Computed values

[r²SCAN] tetragonal ZrCuSi2 (P4/nmm, #129), Ta-for-Zr substitution (TaZr), 12.5% Ta: density of states N(E) averaged over approximately E_F ± 0.4 eV = 0.288 states/eV per atom
[WC] HfSnS2Se2, sheet: density of states N(E) averaged over approximately E_F ± 0.4 eV = 0.280 states/eV per atom
[LDA] orthorhombic Pb3CGe2 (F222, #22): density of states N(E) averaged over approximately E_F ± 0.4 eV = 0.277 states/eV per atom
[r²SCAN] tetragonal CsAgF3 (I4/mcm, #140), neutral Ag vacancy (VAg), 30-atom cell: density of states N(E) averaged over approximately E_F ± 0.4 eV = 0.221 states/eV per atom
[r²SCAN] rhombohedral CoNi (R-3m, #166): density of states N(E) averaged over approximately E_F ± 0.4 eV = 1.002 states/eV per atom, degree of spin polarisation around E_F = -75.82 %, largest single-site spin moment (m_max) = 1.905 Bohr magnetons [measured: CoNi (alloy, Fm-3m): ordered moment 1.8 μB (for Co, neutron diffuse scattering)]
[PBE] cubic FeNi3O4 (Pm-3m, #221) (remark: not the ground state; doubtful): density of states N(E) averaged over approximately E_F ± 0.4 eV = 0.820 states/eV per atom, degree of spin polarisation around E_F = -61.14 %
[PBEsol] hexagonal MoCu2Rh (P-6m2, #187): density of states N(E) averaged over approximately E_F ± 0.4 eV = 0.841 states/eV per atom
[PBEsol] monoclinic Mo3ReS4Te4 (Pm, #6): density of states N(E) averaged over approximately E_F ± 0.4 eV = 0.250 states/eV per atom
[r²SCAN] orthorhombic Li3Ag3Sn2 (Pmm2, #25), under -1% of biaxial strain in the (001) plane (on the ordered crystal's own axes): density of states N(E) averaged over approximately E_F ± 0.4 eV = 0.266 states/eV per atom
[PBE] tetragonal WNbO4 (P-421m, #113): density of states N(E) averaged over approximately E_F ± 0.4 eV = 0.386 states/eV per atom
[PBEsol] cubic CoNi3Al4 (Im-3m, #229): density of states N(E) averaged over approximately E_F ± 0.4 eV = 0.528 states/eV per atom, degree of spin polarisation around E_F = -9.89 %, largest single-site spin moment (m_max) = 0.520 Bohr magnetons
[LDA] cubic Ti4CN3 (Pm-3m, #221): density of states N(E) averaged over approximately E_F ± 0.4 eV = 0.360 states/eV per atom
[optB88-vdW] Ti6Ni7Ga16 (Fm-3m), neutral Ni vacancy (site 1 of 2), 29-atom cell: density of states N(E) averaged over approximately E_F ± 0.4 eV = 0.512 states/eV per atom
[LDA] PtPdSi (P31m): density of states N(E) averaged over approximately E_F ± 0.4 eV = 0.201 states/eV per atom
[PBE] tetragonal LiLaIn3Ga3 (P-4m2, #115): density of states N(E) averaged over approximately E_F ± 0.4 eV = 0.430 states/eV per atom
[LDA] monoclinic Sn2PbSi3Ge6 (Cm, #8): density of states N(E) averaged over approximately E_F ± 0.4 eV = 0.055 states/eV per atom, enthalpy of mixing ΔH_mix from the Cm end members SnSiGe2 and PbSiGe2 = 1.744 meV atom⁻¹